Computed values

Crystal, Symmetry, Method, Volume per atom [A^3/atom], observed
Ge5C, I-4m2, PET-OMAD-S (machine-learned potential), 19, -
LiPdH, P4/mmm, DFT-PBEsol, 10, -
SeOF2, P21/m, r²SCAN+D3(BJ), 16, SeOF2 (Pca21): volume 16.44 Å³/atom (diffraction)
Pb7Si, R3m, DFT-PBEsol, 38, -